| Compound | Symmetry | System | Method | Remark | Result | experiment |
|---|---|---|---|---|---|---|
| L12 TaIr3 | Pm-3m | - | DFT (r2SCAN) | - | electronic density of states near the Fermi level (within about 0.2 eV) 0.315 states/eV per atom; ⟨vF⟩ 6.535 10⁵ m/s; Hill shear modulus 223.7 GPa; Young's modulus (Voigt–Reuss–Hill average) 553.8 GPa; elastic constant C11 575.8 GPa; elastic constant C12 239.7 GPa | - |
| Cd2ZnSeTe2 | P3m1 | +0.8% biaxial strain in the (10-10) plane | DFT (PBEsol) | - | elastic strain energy 0.717 meV/atom; average in-plane stress (tensile positive) 0.565 GPa | - |
| copper indium aluminum oxide Cu3In2AlO6 | C2/m, No. 12 | pressure: 3 GPa | DFT (PBE) | - | atomic volume 12.6 Å3/atom | - |
| cubic palladium diselenide | - | starting from the Pbca phase | PET-OMat-S (machine-learned potential) | doubtful: it includes the strain energy of another functional's geometry | enthalpy of formation -0.26 eV per atom | - |
| hafnium germanate (HfGeO4) | I-4m2, No. 119 | - | DFT (PBE) | - | atomic volume 12.6 Å3/atom | HfGeO4 (I41/a): volume 10.34 Å³/atom (diffraction) |
| barium strontium tantalum oxide BaSrTa2O6 | P4/mmm, No. 123 | - | DFT (PBEsol) | without LO-TO splitting | highest Γ-point phonon frequency 667 1/cm | - |
| β-NaS | P63/mmc | -3% biaxial strain in the (11-20) plane | DFT (PBEsol) | - | reciprocal of the direction-averaged inverse hole effective mass 0.823 m0; elastic strain energy 7.451 meV/atom; average in-plane stress (tensile positive) -1.631 GPa | - |
| HfZrGe2O8 | P2 | +3.38% shear strain between [010] and [001] | HSE06@PBE | - | computed band gap 4.87 eV | - |
| aluminum orthoniobate (AlNbO4) | Pbcn, No. 60 | biaxially strained by +2.4% in the (001) plane, cell otherwise fixed | DFT (PBEsol) | - | relative permittivity εr (electronic contribution, averaged over directions) 5.594; long-wavelength refractive index n∞ averaged over polarisation directions 2.365 | - |
| WTeSe6 | - | two-dimensional (2D) nanosheet | DFT (PBEsol) | doubtful | workfunction 5.30 eV | - |
| intermetallic MnPd2Ni | Pmm2, No. 25 | - | DFT (PBEsol) | - | atomic volume 13.2 Å3/atom | - |
| mercury zinc selenide HgZnSe2 | P2, No. 3 | - | MACE-MPA-0 (machine-learned potential) | - | enthalpy of formation -0.32 eV per atom | - |
| ZnCdSn4O6 | Cm | - | DFT (PBE) | - | electron band mass 0.79 m0 | - |
| YCo3Ni4O12 | Im-3 | - | DFT (r2SCAN) | - | highest spin magnetic moment among all atomic sites 1.910 μB | - |
| TiSi5C6 | P3m1, No. 156 | - | r2SCAN+rVV10 | - | enthalpy of formation -0.31 eV per atom | - |
| purple plague (AuAl2) | Fm-3m | at 10 GPa | MACE-MPA-0 (machine-learned potential) | - | atomic volume 17.2 Å3/atom | AuAl2 (Fm-3m) at ambient pressure: volume 18.00 Å³/atom (diffraction) |
| hafnium titanium molybdenum silicide Hf2TiMoSi4 | Pm, No. 6 | biaxially strained by +2% in the (001) plane, cell otherwise fixed | DFT (r2SCAN) | - | electronic density of states near the Fermi level (within about 0.2 eV) 0.507 states/eV per atom; average in-plane stress (tensile positive) 7.459 GPa | - |
| ScIn2AlO6 | R3 | - | MACE-MPA-0 (machine-learned potential) | - | enthalpy of formation -2.52 eV per atom | - |
| intermetallic Ag2NiSn | Pm, No. 6 | (001) in-plane biaxial strain of +2.4% | DFT (PBE) | - | lattice parameter a 5.699 angstrom; b lattice parameter 4.600 angstrom; lattice parameter c 5.508 angstrom; mass per unit volume 9.113 g/cc; avg. NN distance rNN 2.671 angstrom; d_min(Sn–first shell) 2.574 angstrom | - |
| ScBi2BO6 | R3, No. 146 | - | DFT (PBE) | - | atomic volume 14.4 Å3/atom | - |
| titanium orthosilicate (TiSiO4) | F-43m, No. 216 | (001) in-plane biaxial strain of -1.5% | SevenNet-0+D3(BJ) (machine-learned potential) | - | elastic strain energy 2.367 meV/atom; average in-plane stress (tensile positive) -1.219 GPa | - |
| manganese iron germanide MnFe3Ge8 | C222, No. 21 | +1% [010] uniaxial strain | PET-OMat-S (machine-learned potential) | - | atomic volume 14.7 Å3/atom | - |
| In2GaP3 | Cm | - | DFT (PBEsol) | - | computed min. direct gap 0.816 eV | - |
| dimagnesium plumbide (Mg2Pb) | P-3m1, No. 164 | - | LAK | - | electronic density of states near the Fermi level (within about 0.2 eV) 0.338 states/eV per atom | - |
| cubic lead(II) titanate | Pm-3m, No. 221 | - | rev-vdW-DF2 | - | computed band gap 1.64 eV | - |
| CuAu-ordered InGaP2 | - | - | DFT-LDA | without LO-TO splitting | highest Γ-point phonon frequency 347 1/cm | InGaP2 (alloy, F-43m): highest zone-centre phonon 372 cm⁻¹ (infrared transmission) |
| hafnium zirconium sulfide HfZrS4 | Pmmn, No. 59 | - | DFT (PBEsol) | - | enthalpy of formation -1.38 eV per atom | - |
| AlB3N3As | Pmm2 | - | MACE-MPA-0+D3(BJ) (machine-learned potential) | - | enthalpy of formation -0.45 eV per atom | - |
| CsO3Cl | R3m, No. 160 | (11-20) in-plane biaxial strain of +1.5% | PBE+D3(BJ) | - | atomic volume 21.0 Å3/atom | unstrained CsO3Cl (R3m): volume 19.67 Å³/atom (298 K, diffraction) |
| barium lead titanium oxide BaPbTi2O6 | Imm2, No. 44 | (001) in-plane biaxial strain of -0.5% | PET-MAD-S 1.6 (machine-learned potential) | - | elastic strain energy 0.626 meV/atom; average in-plane stress (tensile positive) -1.601 GPa | - |
| bismuth diselenide (BiSe2) | C2/m, No. 12 | - | PET-OMAD-S+D3(BJ) (machine-learned potential) | - | atomic volume 24.9 Å3/atom | - |
| GaTeCl | - | two-dimensional (2D) nanosheet | PBE0@PBE | - | electron affinity χ 3.75 eV | - |